Computed values

At the HSE06 level, La6Co2Pt (#162) (in the La6Co2Ni lattice) shows an average DOS within approximately ±0.2 eV of the Fermi level of 0.703 states/eV per atom.
According to rSCAN, Ti3HfC4 (Cmmm) (-2% biaxial strain in the (001) plane) has an average DOS within approximately ±0.2 eV of the Fermi level of 0.130 states/eV per atom.
According to rev-vdW-DF2, B2 LaSb has an average DOS within approximately ±0.2 eV of the Fermi level of 0.796 states/eV per atom and an average electron speed at the Fermi level of 3.484 10⁵ m/s.
At the r²SCAN level, SrFe2Se6 (P-31m) (at 1.5 GPa) (remark: doubtful: it relaxed to a cell whose proportions differ from the given one's by over 8%) shows an average DOS within approximately ±0.2 eV of the Fermi level of 0.366 states/eV per atom, a near-EF spin polarization of -27.48 % and a max. atomic spin moment ms of 2.542 Bohr magnetons.
According to AM05, RhSn2 (#140) ((001) in-plane biaxial strain of +2%) has an average DOS within approximately ±0.2 eV of the Fermi level of 0.386 states/eV per atom.
According to r²SCAN, Hf5Te4 (I4/m) (+1.5% shear strain between [001] and [100]) has an average DOS within approximately ±0.2 eV of the Fermi level of 0.533 states/eV per atom, an E_strained − E_unstrained of 0.940 meV/atom and a shearing stress (τ) of 0.826 GPa.
At the r²SCAN level, MgPt4Ni2Pd2 (#44) shows an average DOS within approximately ±0.2 eV of the Fermi level of 0.662 states/eV per atom, a near-EF spin polarization of -30.52 % and a max. atomic spin moment ms of 1.025 Bohr magnetons.
According to r2SCAN+D3(BJ), Zn2Al2Te5 (P-3m1) has an average DOS within approximately ±0.2 eV of the Fermi level of 0.124 states/eV per atom.
At the PBEsol level, monoclinic NaNiO2 ((001) in-plane biaxial strain of +0.75%) shows an average DOS within approximately ±0.2 eV of the Fermi level of 0.247 states/eV per atom, an average electron speed at the Fermi level of 1.360 10⁵ m/s, a near-EF spin polarization of 85.31 %, a max. atomic spin moment ms of 0.701 Bohr magnetons, an E_strained − E_unstrained of 0.843 meV/atom and an average of the two in-plane principal stresses (tension taken as positive) of 2.115 GPa. In the lab, unstrained NaNiO2 (monoclinic Jahn-Teller distorted layered structure, C2/m) shows an ordered moment of 1 μB (powder, for Ni, neutron diffraction).
According to PBEsol, Sn4C3O (Cmmm) has an average DOS within approximately ±0.2 eV of the Fermi level of 0.193 states/eV per atom, a Hill shear modulus of 84.35 GPa, a Hill Young's modulus EH of 211.8 GPa, a Hill-averaged Poisson ratio of 0.255, a longitudinal sound speed in the polycrystalline material of 5.695 km/s and a S-wave velocity of the polycrystalline material of 3.264 km/s.
According to TM, Y4PtAl3 (#25) has an average DOS within approximately ±0.2 eV of the Fermi level of 0.810 states/eV per atom.
According to r²SCAN, HfFe4Al (#216) (up-up-down-down magnetic structure) has an average DOS within approximately ±0.2 eV of the Fermi level of 0.969 states/eV per atom and a max. atomic spin moment ms of 1.898 Bohr magnetons.
According to HSE06, Cd3SnSeTe3 (R3m) has an average DOS within approximately ±0.2 eV of the Fermi level of 0.117 states/eV per atom.
At the vdW-DF-C09 level, TaPCl (Cm) shows an average DOS within approximately ±0.2 eV of the Fermi level of 0.369 states/eV per atom.
At the HSE06 level, PtSnMoS6 (#156) shows an average DOS within approximately ±0.2 eV of the Fermi level of 0.100 states/eV per atom.
According to PBEsol, WAg2Ni2 (C2/m) (-2% biaxial strain in the (001) plane) has an average DOS within approximately ±0.2 eV of the Fermi level of 0.368 states/eV per atom, an E_strained − E_unstrained of 6.676 meV/atom and an average of the two in-plane principal stresses (tension taken as positive) of -3.324 GPa.